Calculations on monoclinic W₂Re₂Se₇Te (No. 6) with optB88-vdW yield a density of states N(E) averaged over approximately E_F ± 0.4 eV of 0.393 states/eV per atom. With PBEsol, we obtain for orthorhombic AlNbO₄ (No. 30) (-2.25% biaxial strain parallel to (100), zero out-of-plane strain) a lowest optical phonon frequency at Γ (imaginary shown as negative) of 132.8 1/cm. Calculations on hexagonal Zn₂InGaO₅ (No. 194) (ε_biax = +1.5% in the (0001) plane) with PBE yield a cell length a of 3.401 Å, a c lattice constant of 22.41 Å, a ρ_calc of 5.849 g/cc, a mean distance to the closest neighbouring atom of 2.007 Å, a minimum distance from Zn to its nearest neighbors of 1.987 Å and a longest center-to-vertex distance in the Zn coordination polyhedron of 2.045 Å. When unstrained Zn2InGaO5 (P63/mmc) is measured, a = 3.291, c = 22.485 Å (single crystal, single-crystal XRD). With PBE, we obtain for tetragonal Fe₈Co₇Ni (No. 123) (P = 6 GPa) a largest on-site spin moment of 2.781 μB.